We ran PBE+D3(BJ) on cadmium sulfide (CdS) (space group F-43m) (in the CdSe lattice) (remark: without LO-TO splitting) and found that its highest zone-center phonon is 180 cm-1. In experiments on CdS (F-43m), the highest zone-centre phonon is 246 cm⁻¹ (film, 4.1 nm, 100 K, in situ resonant Raman).

When germanium telluride (GeTe) (space group P6_3mc) is calculated with r²SCAN, the volume is 34.5 Å³/atom. Measurements on GeTe (Fm-3m) find a volume of 27.16 Å³/atom (diffraction).